Calculated properties

Measurements on Pt (Fm-3m) find a volume of 15.09 Å³/atom (diffraction). At the PBE level, Pt shows a V/N of 15.6 Å³ per atom.

At the PBEsol level, BaSb2 (P21/m) (remark: doubtful) shows a density of states within about 0.2 eV of the Fermi energy of 0.141 states/eV per atom.

At the PBE+D3(BJ) level, ordered TiS1.5Te0.5 (P3m1, #156) (+2% biaxial strain in the (0001) plane) shows a length of lattice vector a of 3.431 Å, a c-axis length of 12.08 Å, a density of 4.309 g/cm3, an average nearest-neighbour interatomic distance of 2.495 Å, a d_min(S–first shell) of 2.381 Å and a d_max from S to its first coordination shell of 2.474 Å.

At the PBEsol level, TiMoCo4 (F-43m, #216) shows an E_f of -0.15 eV atom⁻¹.

At the PBE level, VTe2 (P-3m1, #164) (remark: without LO-TO splitting) shows an ω_max(Γ) of 282 cm⁻¹.

According to MACE-MPA-0 (machine-learned potential), PbWO5 (Pm, #6) has a compression modulus of 84 GPa.

According to optB88-vdW, TiAsCl (P3m1, #156) has a reciprocal of the direction-averaged inverse hole effective mass of 2.100 m0, a shear modulus (VRH average) of 19.46 GPa, a Hill Young's modulus EH of 48.68 GPa, a C11 of 98.93 GPa and a C12 of 24.54 GPa.

According to vdW-DF-cx, HgSb3 (I4/mmm, #139) has an E_f of 0.14 eV atom⁻¹.

At the EAM (force field) level, Co2Cu (I4/mmm) shows a wavenumber of the lowest-lying optical phonon at the Brillouin zone centre (negative if imaginary) of 180.3 cm⁻¹.

At the PBE+D3(BJ) level, TeSe5 (C2, #5) (-1.2% biaxial strain in the (001) plane) shows an E_strain of 1.236 meV per atom and an avg. in-plane stress (+ = tension) of -0.426 GPa.

According to rev-vdW-DF2, Hf2Sn2PtS10 (P3m1, #156) has a density of 5.638 g/cm3, an average nearest-neighbour interatomic distance of 2.534 Å, a length of lattice vector a of 3.634 Å, a c-axis length of 28.59 Å and an avg. NN distance at the S site (3 neighbors) of 2.534 Å.

At the WC level, NaAuAs (P6_3/mmc, #194) shows a V/N of 22.4 Å³ per atom.